Calculated properties

InP (biaxial ε$_{∥}$ = +2.4%, (110) plane) was studied in PBE (remark: doubtful: the gap is so narrow that the bands may be crossed or inverted), where its theoretical direct band gap equals 0.138 eV. As measured, unstrained InP (F-43m) has a band gap of 1.3 eV (300 K). wurtzite GaP (No. 186) (uniaxial ε_[11-20] = +1%, ε$_{⊥}$ = 0) was studied in HSE06@PBE, where its theoretical direct band gap equals 2.045 eV. Measurements on GaP (P63mc) find a band gap of 2.19 eV (nanostructure, film, 10 K, photoluminescence excitation). InGa2P3 (P3m1) (-1% uniaxial strain along [0001]) was studied in revPBE+D3(BJ)+SOC, where its theoretical direct band gap equals 1.111 eV. Pb$_{3}$SnTi$_{2}$O$_{9}$ (No. 6) was studied in PBEsol, where its theoretical direct band gap equals 2.181 eV. Within HSE06, WS$_{2}$ (No. 194) (at 3 GPa) is found to have a theoretical direct band gap of 2.416 eV. In the lab, WS2 (P63/mmc) at ambient pressure shows a smallest direct gap of 1.98 eV (300 K, A exciton transition energy, exciton binding not added). Within GW (G0W0 from PBE), GaAl3P2As2 (Pm) (+2.4% uniaxial strain along [001]) is found to have a theoretical direct band gap of 2.001 eV. PbFCl-type SrFCl was studied in LDA, where its theoretical direct band gap equals 5.939 eV. Within HSE06@PBE, ordered InSe$_{0.5}$S$_{0.5}$ (No. 164) is found to have a theoretical direct band gap of 1.224 eV. Within HSE06@PBE, SiO2 (C2) (-1% biaxial strain in the (001) plane) is found to have a theoretical direct band gap of 7.525 eV. In experiments on unstrained SiO2 (P42/mnm), the optical gap is 8.75 eV (single crystal, 290 K, optical absorption threshold). Within AM05, zinc-blende SiGe (F-43m) (at 2 GPa) is found to have a theoretical direct band gap of 2.154 eV. Within HSE06@PBE, ordered AlAs$_{0.5}$Sb$_{0.5}$ (No. 160) is found to have a theoretical direct band gap of 0.957 eV. ordered Zr$_{0.5}$Hf$_{0.5}$O$_{2}$ (No. 123) was studied in PBEsol, where its theoretical direct band gap equals 3.356 eV. Within HSE06@PBE, Al$_{3}$PAs$_{2}$ (No. 36) (uniaxial ε_[010] = +3%, ε$_{⊥}$ = 0) is found to have a theoretical direct band gap of 2.383 eV. Sr$_{3}$Nb$_{2}$O$_{8}$ (No. 166) was studied in PBE0, where its theoretical direct band gap equals 6.641 eV. Within HSE06@PBE, a two-dimensional crystal of SnO (uniaxial ΔL/L$_{0}$ = +2% along the in-plane direction orthogonal to a shortest lattice vector) is found to have a theoretical direct band gap of 3.547 eV. ordered W$_{0.75}$Mo$_{0.25}$Se$_{2}$ (No. 25) (biaxial ε$_{∥}$ = +3%, (010) plane) was studied in PBE0@PBE, where its theoretical direct band gap equals 2.238 eV. Within GW (G0W0 from PBE), ZnSe (at the lattice parameters of ZnS) is found to have a theoretical direct band gap of 3.160 eV. When unstrained ZnSe (wurtzite, P63mc) is measured, the band gap is 2.8 eV (300 K, direct). cubic diamond (C) (biaxial ε$_{∥}$ = -2%, (001) plane) was studied in GW (G0W0 from PBE), where its theoretical direct band gap equals 7.306 eV. In experiments on unstrained C (diamond, Fd-3m), the smallest direct gap is 7.4 eV (single crystal, 300 K, type IIa, optical). ordered Ge$_{0.875}$Si$_{0.125}$ (No. 25) was studied in HSE06 (remark: doubtful: the step to a band edge, which was taken from another method's bands, may not hold here), where its theoretical direct band gap equals 1.130 eV. Within HSEsol, BaSc$_{2}$ZrO$_{6}$ (No. 155) is found to have a theoretical direct band gap of 4.437 eV. Within HSE06@PBE, KCaI3 (P4/mbm) (on the lattice of KSrI3) is found to have a theoretical direct band gap of 4.418 eV. Y2Zr2O7 (Fd-3m) was studied in PBEsol, where its theoretical direct band gap equals 2.769 eV. Within LDA, InAl2N3 (P3m1) is found to have a theoretical direct band gap of 1.213 eV. YTaN2F2 (P-4m2) was studied in HSE06@PBE, where its theoretical direct band gap equals 3.400 eV. YLaCl$_{6}$ (No. 174) was studied in HSE03, where its theoretical direct band gap equals 5.311 eV. Within PBE+U, Cs$_{2}$LiVO$_{4}$ (No. 36) is found to have a theoretical direct band gap of 4.296 eV. Within HSEsol, AgCu$_{7}$O$_{4}$ (No. 10) is found to have a theoretical direct band gap of 1.832 eV. Within revPBE, HfZrGeSiO8 (I-4) (-1.6% uniaxial strain along [001]) is found to have a theoretical direct band gap of 4.372 eV. MoSSe (No. 186) was studied in LAK, where its theoretical direct band gap equals 1.752 eV. GaPN$_{2}$O (No. 8) was studied in HSE06@PBE, where its theoretical direct band gap equals 5.606 eV. ordered Ge$_{0.5}$Si$_{0.5}$O$_{2}$ (No. 65) was studied in PBE, where its theoretical direct band gap equals 2.589 eV. Y2O3 (P21/m) was studied in PBE0@PBE, where its theoretical direct band gap equals 5.286 eV. Measurements on Y2O3 (Ia-3) find a band gap of 5.6 eV (approximate).